MnCrF5 (C2/c): calculated and measured properties

### Volume
| source | value | notes |
|---|---|---|
| DFT (r2SCAN) | 12.83 Å³/atom | calculated |
| r2SCAN+U | 12.93 Å³/atom | calculated |
| PBE+U | 13.65 Å³/atom | calculated |
| hybrid DFT (HSE06) | 13.06 Å³/atom | calculated |
| MACE-MPA-0 (machine-learned potential) | 13.61 Å³/atom | calculated |
| DFT (PBEsol) | 12.71 Å³/atom | calculated |
| DFT (PBE) | 13.33 Å³/atom | calculated |
| measured | 13.26 Å³/atom | diffraction |
| measured | 12.86 Å³/atom | diffraction |